Calculated properties

In experiments on V5Si3 (I4/mcm), the volume is 13.21 Å³/atom (diffraction). V5Si3 (I4/mcm) was studied in rev-vdW-DF2, where its V/N equals 12.9 Å³/atom. BaLa<sub>2</sub>In<sub>2</sub>S<sub>7</sub> (Pbam) was studied in r2SCANh, where its V/N equals 24.8 Å³/atom. Measurements on MnTe2 (Pa-3) find a volume of 27.89 Å³/atom (diffraction). pyrite-type MnTe<sub>2</sub> (Pa-3) was studied in r2SCAN+D3 (remark: D3 may have made this false), where its V/N equals 27.2 Å³/atom. As measured, Eu2O2(SO4) (C2/c) has a volume of 12.36 Å³/atom (diffraction). Eu<sub>2</sub>O<sub>2</sub>(SO<sub>4</sub>) (C2/c) was studied in optB88-vdW, where its V/N equals 12.6 Å³/atom. In experiments on Nb3Pb (Pm-3n), the volume is 18.30 Å³/atom (diffraction). Within r2SCAN+D4, A15 Nb<sub>3</sub>Pb (Pm-3n) is found to have a V/N of 19.1 Å³/atom. Measurements on MnP4 (P-1) find a volume of 14.61 Å³/atom (diffraction). Within DFT (PBEsol), 2-MnP<sub>4</sub> is found to have a V/N of 14.2 Å³/atom. In experiments on PtSe2 (P-3m1), the volume is 20.18 Å³/atom (diffraction). PtSe<sub>2</sub> (P-3m1) was studied in r2SCAN meta-GGA, where its V/N equals 23.3 Å³/atom. Experimentally, ZrW2O8 (P213) has a volume of 17.44 Å³/atom (diffraction). cubic ZrW<sub>2</sub>O<sub>8</sub> (P2<sub>1</sub>3) was studied in MS2, where its V/N equals 17.8 Å³/atom.